* monoclinic ZnTa2O6 (C2/m, monoclinic): DFT (PBEsol) (remark: without LO-TO splitting) highest Γ-point phonon frequency 855 1/cm
* CrB-type YSi: optPBE-vdW (remark: without LO-TO splitting) highest Γ-point phonon frequency 320 1/cm
* orthorhombic ordered In0.5Ga0.5As0.5Sb0.5 (Pmm2, orthorhombic): SG4 (remark: without LO-TO splitting) highest Γ-point phonon frequency 232 1/cm
* trigonal NaInS2 (P-3m1, trigonal): PET-OMat-S (machine-learned potential) (remark: without LO-TO splitting) highest Γ-point phonon frequency 272 1/cm; vs measured: NaInS2 (rhombohedral layered, R-3m): highest zone-centre phonon = 293 cm⁻¹ (film, 300 K, Raman)
* pirquitasite (Ag2ZnSnS4) (I-4, tetragonal): PET-OMAD-S (machine-learned potential) (remark: without LO-TO splitting) highest Γ-point phonon frequency 332 1/cm
* trigonal InAl3P3Bi (P3m1, trigonal), pressurized to 1.5 GPa: GFN1-xTB (tight binding) (remark: without LO-TO splitting) highest Γ-point phonon frequency 379 1/cm
* A15 Cr3Si, biaxial ε∥ = -3%, (111) plane: r2SCAN meta-GGA (remark: without LO-TO splitting) highest Γ-point phonon frequency 466 1/cm
* MnCoNi10 (C2/m): MACE-MPA-0 (machine-learned potential) (remark: without LO-TO splitting) highest Γ-point phonon frequency 277 1/cm
* tetragonal CoPt4Ni (P4/mmm, tetragonal): r2SCAN meta-GGA (remark: without LO-TO splitting) highest Γ-point phonon frequency 250 1/cm
* Pb2SrS3 (Immm), on the lattice of Ba2SrS3: SOGGA11 (remark: without LO-TO splitting) highest Γ-point phonon frequency 161 1/cm
* Mn3PtN antiperovskite: HSE06 hybrid DFT (remark: not the ground state; without LO-TO splitting) highest Γ-point phonon frequency 583 1/cm
* tetragonal ordered BeCd0.5Hg0.5Se2 (I-4, tetragonal): r2SCAN meta-GGA (remark: without LO-TO splitting) highest Γ-point phonon frequency 487 1/cm
* trigonal HfTa3Ga2N2 (P3m1, trigonal): DFT (PBEsol) (remark: without LO-TO splitting) highest Γ-point phonon frequency 569 1/cm
* orthorhombic CoTeI (Pmmn, orthorhombic): rVV10 (remark: without LO-TO splitting) highest Γ-point phonon frequency 231 1/cm
* tetragonal AgGa2Zn5 (I4/mmm, tetragonal): DFT (PBEsol) (remark: without LO-TO splitting) highest Γ-point phonon frequency 191 1/cm
* 4H-ZnS, +4.5% shear, axes [1-100] and [11-20]: r2SCAN meta-GGA (remark: without LO-TO splitting) highest Γ-point phonon frequency 341 1/cm; vs measured: unstrained ZnS (F-43m): highest zone-centre phonon = 277 cm⁻¹ (Raman scattering at room temperature)
* TiTe2 (Fd-3m): HSE06 hybrid DFT (remark: without LO-TO splitting) highest Γ-point phonon frequency 266 1/cm
* rhombohedral SnCl3 (R-3, rhombohedral): r2SCAN+D3(BJ) (remark: without LO-TO splitting) highest Γ-point phonon frequency 376 1/cm
* hexagonal ScRuGa (P-62m, hexagonal): PET-OMat-S (machine-learned potential) (remark: without LO-TO splitting) highest Γ-point phonon frequency 295 1/cm
* orthorhombic Ca2InNi2 (Immm, orthorhombic): PET-OMat-S (machine-learned potential) (remark: without LO-TO splitting) highest Γ-point phonon frequency 195 1/cm
* WTiNb2C4 (Pmm2): SevenNet-0 (machine-learned potential) (remark: without LO-TO splitting) highest Γ-point phonon frequency 638 1/cm
* tetragonal MgAuZn2Se4 (I-42m, tetragonal), biaxial ε∥ = -1.2%, (001) plane: DFT (PBEsol) (remark: without LO-TO splitting) highest Γ-point phonon frequency 291 1/cm
* NbWMoSi6 (Fmm2): PET-MAD-S 1.6 (machine-learned potential) (remark: without LO-TO splitting) highest Γ-point phonon frequency 410 1/cm
* orthorhombic ScAgZrS4 (Imma, orthorhombic): r2SCAN meta-GGA (remark: without LO-TO splitting) highest Γ-point phonon frequency 362 1/cm